RbInS2 (C2/c): calculated and measured properties

Volume: lab: 29.33 Å³/atom (diffraction) | calculated: PBEsol 29.34 Å³/atom; LDA 27.89 Å³/atom; PBE 31.21 Å³/atom; revPBE+D3 29.78 Å³/atom; r2SCAN+rVV10 29.43 Å³/atom; PBE+D3 29.65 Å³/atom; vdW-DF3-opt2 29.42 Å³/atom; HSE06 30.46 Å³/atom; BEEF-vdW 31.67 Å³/atom; revPBE 32.86 Å³/atom; r2SCAN 30.21 Å³/atom; RPBE 33.3 Å³/atom; PBE0 30.38 Å³/atom; r2SCAN+D4 29.74 Å³/atom